Simulation summary

B₄BaN₄Te (P2₁/m, monoclinic) by r2SCAN+rVV10 -> V/N 15.1 Å³/atom
Zr3N4 (P21/m) by r²SCAN -> V/N 14.1 Å³/atom; vs experiment: Zr3N4 (I-43d): volume = 10.94 Å³/atom (diffraction)
delta-NTa (Fm3̄m, cubic) by r2SCAN+rVV10 -> V/N 10.6 Å³/atom; vs experiment: NTa (P6/mmm): volume = 11.31 Å³/atom (diffraction)
In₂Ni (I4/mmm, tetragonal) by r²SCAN -> V/N 19.5 Å³/atom
Ga₃LaNi₂ (P6/mmm, hexagonal) by r²SCAN -> V/N 16.5 Å³/atom
MgPdSn (F4̄3m, cubic) by LDA -> V/N 19.9 Å³/atom
CuO₂Tm (P6₃/mmc, hexagonal) by r²SCAN -> V/N 14.5 Å³/atom
B₄ScW (Immm, orthorhombic) by r²SCAN -> V/N 9.1 Å³/atom